When Ni (Fm-3m) at ambient pressure is measured, the ordered moment is 0.62 μB (for Ni, neutron scattering).
Task: estimate the WC result for Ni (I4/mmm) (at a pressure of 2 GPa).
Answer: DOS near EF (about ±0.2 eV) 1.323 states/eV per atom, average vF 3.385 10⁵ m/s, spin polarisation near the Fermi level -60.22 % and max. atomic spin moment ms 0.604 μB

Task: estimate the PBE+D3(BJ) result for Ag5CuGe2 (Pm) (on the lattice of Ag5CuSn2) (remark: doubtful: the k-mesh, or the interpolation on it, may be too coarse).
Answer: DOS near EF (about ±0.2 eV) 0.285 states/eV per atom

Task: estimate the WC result for Co3NiB2 (Fmm2) (+1.5% uniaxial strain along [010]).
Answer: DOS near EF (about ±0.2 eV) 1.179 states/eV per atom, spin polarisation near the Fermi level -50.36 % and max. atomic spin moment ms 0.844 μB

Q: What does DFT-PBEsol give for Ir3 Ni5 (Cmm2)?
A: The DOS near EF (about ±0.2 eV) is 1.607 states/eV per atom.